First-principles data

ordered In<sub>0.5</sub>Ga<sub>0.5</sub>P<sub>0.5</sub>As<sub>0.5</sub> in Pmm2 | HSE03 | theoretical minimum direct band gap: 0.697 eV
ordered Zr<sub>0.75</sub>Hf<sub>0.25</sub>O<sub>2</sub> in P-4m2 | HSE06@PBE | theoretical minimum direct band gap: 6.181 eV
GeTi in F-43m | HSE06+SOC | theoretical minimum direct band gap: 0.679 eV
HgS<sub>4</sub>SnZn in I-4, uniaxial ε_[110] = -4.5%, ε<sub>⊥</sub> = 0 | HSE06@PBE | theoretical minimum direct band gap: 2.056 eV
Sc2InGaO6 in R3 | hybrid DFT (HSE06) | theoretical minimum direct band gap: 4.643 eV
CdO<sub>4</sub>Sn<sub>3</sub> in Cm | r2SCAN0 | theoretical minimum direct band gap: 2.389 eV
HLiO in P4/nmm, uniaxial ε_[110] = -2.4%, ε<sub>⊥</sub> = 0 | PBE0@PBE | theoretical minimum direct band gap: 6.982 eV
Ga5AlAs6 in P-4m2, at 6 GPa | MS2 | theoretical minimum direct band gap: 1.491 eV
ε-MoO<sub>3</sub> | HSE06@PBE | theoretical minimum direct band gap: 4.280 eV; vs experimental value: MoO3 (orthorhombic alpha-MoO3, Pnma): smallest direct gap 3.2 eV (nanostructure, diffuse reflectance spectroscopy)
zinc-blende AlP in F-43m, uniaxial ε_[001] = +1.5%, ε<sub>⊥</sub> = 0 | hybrid DFT (HSE06) | theoretical minimum direct band gap: 4.174 eV; vs experimental value: unstrained AlP (zincblende, F-43m): smallest direct gap 3.63 eV (4 K, optical)
Cd<sub>2</sub>MgO<sub>3</sub> in P-3m1, (0001)-plane biaxial strain: +2% | DFT-PBE | theoretical minimum direct band gap: 0.536 eV
Cu2TeS4, sheet | DFT (LDA) (remark: doubtful: the gap is so narrow that the bands may be crossed or inverted) | theoretical minimum direct band gap: 0.207 eV
ordered Hf<sub>0.5</sub>Zr<sub>0.5</sub>O<sub>2</sub> in Cmmm | PBE0@PBE | theoretical minimum direct band gap: 6.403 eV
HfO<sub>4</sub>Si in P2<sub>1</sub>/c, lattice fixed to that of GeSiO<sub>4</sub> | SCAN | theoretical minimum direct band gap: 4.244 eV
ordered Ge<sub>1.5</sub>Si<sub>1.5</sub>N<sub>4</sub> in Cc | HSE06@PBE | theoretical minimum direct band gap: 4.897 eV
SnSe2, sheet | HSEsol | theoretical minimum direct band gap: 1.821 eV